Computed values

NaNbO3 (P4mm)
functional: M06-SX
theoretical direct gap Eg,dir: 4.717 eV
median energy of optical excitations: 8.180 eV
experiment: NaNbO3 (Pbcm): smallest direct gap = 4.45 eV (295 K, spectroscopic ellipsometry)

NbRuIrCo (Pmmm), ε_biax = +0.8% in the (001) plane
functional: hybrid DFT (HSE06)
density of states within about 0.2 eV of the Fermi energy: 0.470 states/eV per atom
mean magnitude of the group velocity on the Fermi surface: 5.901 10⁵ m/s
strain energy Es: 2.844 meV atom⁻¹
mean in-plane stress σ∥ (positive = tensile): 4.167 GPa

Sn3NO4F3 (R3)
functional: DFT (LDA)
atomic volume: 15.3 Å³ per atom

low-pressure Mg3BN3
functional: hybrid DFT (HSE06)
lowest optical-branch frequency at the BZ center (negative for an imaginary mode): 54.72 cm⁻¹

Ti6PtIn (Pm-3)
functional: LDA+SOC
theoretical band-gap energy: 0.00 eV

Cs2CaCd2Te4 (C2/m)
functional: hybrid DFT (HSE06)
theoretical band-gap energy: 2.36 eV

trigonal Se (P3121), +0.8% biaxial strain in the (11-20) plane
functional: HSE06+D3(BJ)
theoretical direct gap Eg,dir: 1.700 eV
experiment: unstrained Se (P3221): smallest direct gap = 1.95 eV (at an unstated temperature)

Zr2Ti2GeSi (P4mm), ε_biax = +1% in the (001) plane
functional: rVV10
theoretical band-gap energy: 0.00 eV

BaZn2Sn (R-3m)
functional: WC
formation energy per atom: -0.26 eV per atom

BaMg2O3 (Immm), at p = 2 GPa
functional: rigid-ion Morse (force field)
atomic volume: 13.1 Å³ per atom

WMo3N4 (P-3m1)
functional: MACE-MPA-0 (machine-learned potential)
shear modulus (VRH average): 217.4 GPa
Hill Young's modulus EH: 559.7 GPa
elastic tensor component C11: 709.2 GPa
elastic tensor component C12: 315.6 GPa
elastic tensor component C13: 251.4 GPa
elastic tensor component C33: 900.4 GPa

monoclinic NiWO4, biaxially strained by +2% in the (001) plane, cell otherwise fixed
functional: PBEsol+U
remark: not the ground state
magnetic moment: 0.33 μB per atom

AuNi3 (Pm-3m), on the lattice of AuCu3
functional: MS-B86bl
density of states within about 0.2 eV of the Fermi energy: 1.455 states/eV per atom
mean magnitude of the group velocity on the Fermi surface: 2.171 10⁵ m/s
spin polarisation near the Fermi level: -77.09 %
largest local spin magnetic moment μ_spin: 0.749 μB

InAl3P3As (P3m1)
functional: PET-OMat-S (machine-learned potential)
formation energy per atom: -0.47 eV per atom

VP2 (P6/mmm)
functional: hybrid DFT (HSE06)
atomic volume: 12.7 Å³ per atom

Ti2TaCu (P4/mmm)
functional: DFT-PBEsol
remark: without LO-TO splitting
maximum zone-center phonon frequency (no LO-TO splitting): 250 cm⁻¹

SnPbGe3Si3 (Pm), ε_biax = -2% in the (001) plane
functional: PET-OMAD-S (machine-learned potential)
lowest optical-branch frequency at the BZ center (negative for an imaginary mode): 35.40 cm⁻¹

ZrTe2 (R-3m), ε_biax = -0.5% in the (0001) plane
functional: rVV10
atomic volume: 32.2 Å³ per atom

RhGa (Pm-3m), same cell size and shape as CoGa
functional: HISS
density of states within about 0.2 eV of the Fermi energy: 0.171 states/eV per atom
mean magnitude of the group velocity on the Fermi surface: 8.649 10⁵ m/s

Ba3Rh6ZnCd2 (C2/m)
functional: DFT (LDA)
remark: doubtful: it includes the strain energy of another functional's geometry
mixing energy relative to BaRh2Zn and BaRh2Cd in the R-3m structure: 5.233 meV atom⁻¹

Ir2Ag3 (R-3m)
functional: r2SCAN+rVV10
atomic volume: 15.5 Å³ per atom

BiSb3Se4Te2 (R3m)
functional: rVV10
remark: doubtful: the gap is so narrow that the bands may be inverted
conduction-band effective mass: 0.10 m0

LuBrI2 (P21/m), ε_biax = +1.5% in the (010) plane
functional: rVV10
lowest optical-branch frequency at the BZ center (negative for an imaginary mode): 30.48 cm⁻¹

Na2LaO6I (R-3), ε_biax = -2% in the (11-20) plane
functional: DD-PBE0
theoretical band-gap energy: 5.81 eV

Au4TeSe (P4mm)
functional: r2SCAN+D3(BJ)
atomic volume: 25.4 Å³ per atom

MgWRh2 (P4/mmm)
functional: DFT (r2SCAN)
orientation-averaged ρλ product: 7.820 10⁻¹⁶ Ω m²
in-plane ρλ product: 8.191 10⁻¹⁶ Ω m²
product of resistivity and electron mean free path along the c direction: 7.172 10⁻¹⁶ Ω m²
Poisson's ratio from the Hill-averaged bulk and shear moduli: 0.266
polycrystalline longitudinal sound velocity: 5.180 km/s
vt (polycrystal): 2.927 km/s

YAlO3 (R-3c), -1.2% biaxial strain in the (0001) plane
functional: hybrid DFT (HSE06)
εzz (z normal to the (0001) plane): 0.605 %

SrAuO2 (R-3m)
functional: DFT-PBEsol
atomic volume: 19.5 Å³ per atom

Hf2ZnN (P63/mmc)
functional: CHGNet 0.3.0 (machine-learned potential)
remark: without LO-TO splitting
maximum zone-center phonon frequency (no LO-TO splitting): 475 cm⁻¹

Mo2Cu3Ni (P-6m2)
functional: DFT-PBEsol
formation energy per atom: 0.27 eV per atom

SnPb2CGe2 (I-4m2)
functional: hybrid DFT (HSE06)
formation energy per atom: 0.74 eV per atom

PbSi4C5 (I-4m2)
functional: r2SCAN0
theoretical direct gap Eg,dir: 2.591 eV